When CrF3 (space group R-3c, no. 167) is calculated with HISS, the volume is 12.3 Å³/atom.
When MoVSe2Te2 (space group P3m1, no. 156) is calculated with rVV10, the volume is 23.8 Å³/atom.
We ran PBEsol on Mn2FeZn (space group P4/mmm, no. 123) and found that its volume is 11.7 Å³/atom.
When ordered Ge0.25Si0.75 (space group R-3, no. 148) (+1% strain applied along the [0001] axis) is calculated with SG4, the volume is 18.4 Å³/atom.
When ordered Mg0.4Cd0.2Zn0.4O (space group R-3m, no. 166) (+1.5% strain applied along the [1-100] axis) is calculated with r2SCAN, the volume is 10.3 Å³/atom.
As measured, unstrained Mg2V2O7 (P-1) has a volume of 12.13 Å³/atom (diffraction). When triclinic Mg2V2O7 (+1.6% strain applied along the [100] axis) is calculated with MACE-MPA-0 (machine-learned potential), the volume is 12.9 Å³/atom.
We ran PBEsol on LaYAgMg (space group P4mm, no. 99) and found that its volume is 26.2 Å³/atom.
We ran MACE-MPA-0 (machine-learned potential) on Ti3VW2Rh3Ga3 (space group Imm2, no. 44) (remark: not the ground state) and found that its volume is 14.6 Å³/atom.
We ran r2SCAN+D3(BJ) on ordered BaGe0.5Si0.5N2 (space group I-4, no. 82) and found that its volume is 14.9 Å³/atom.
We ran SevenNet-l3i5 (machine-learned potential) on LaTi3 (space group P-6m2, no. 187) and found that its volume is 21.7 Å³/atom.
When Eu4MgSe2Te3 (space group R3m) is calculated with MACE-MPA-0 (machine-learned potential), the volume is 30.8 Å³/atom.
As measured, unstrained TiGe2 (Fddd) has a volume of 15.97 Å³/atom (diffraction). When C54 TiGe2 (-1.5% strain applied along the [001] axis) is calculated with PET-OMAD-S (machine-learned potential), the volume is 15.4 Å³/atom.
When ZrOsGa (space group P-62m, no. 189) is calculated with BEEF-vdW, the volume is 16.8 Å³/atom.
We ran PBEsol on ordered Cd0.6Hg0.4Se (space group I-4m2, no. 119) (+2% strain applied along the [100] axis) and found that its volume is 28.6 Å³/atom.
We ran r2SCAN on SmIr2Sn2 (space group I4/mmm, no. 139) and found that its volume is 21.9 Å³/atom.
We ran r2SCAN-L on Hf2LiIn (space group P4/mmm) and found that its volume is 19.7 Å³/atom.
When ZnAlPS (space group R3m, no. 160) is calculated with mBEEF, the volume is 20.2 Å³/atom.
We ran OFR2 on BaTaP2 (space group R-3m, no. 166) and found that its volume is 21.9 Å³/atom.
We ran SevenNet-0 (machine-learned potential) on Ga3AlN3P (space group P3m1, no. 156) and found that its volume is 13.6 Å³/atom.
Experiment gives Ag2PS3 (P212121) a volume of 20.21 Å³/atom (diffraction). We ran optB88-vdW on Ag2PS3 (space group Imm2) and found that its volume is 21.8 Å³/atom.
In experiments on ScVO4 (I41/amd) at ambient pressure, the volume is 11.72 Å³/atom (diffraction). When ScVO4 (space group P2/c, no. 13) (12 GPa) is calculated with PET-OMAD-S (machine-learned potential), the volume is 9.4 Å³/atom.
Measurements on Li2ZnBr4 (Pnma) find a volume of 24.79 Å³/atom (diffraction). When Li2ZnBr4 (space group P-42m, no. 111) is calculated with r2SCAN, the volume is 27.3 Å³/atom.
We ran PBEsol on SrSe3 (space group Pc) and found that its volume is 27.3 Å³/atom.
When HfZrTa2Ge2 (space group I4mm) is calculated with PBEsol, the volume is 18.0 Å³/atom.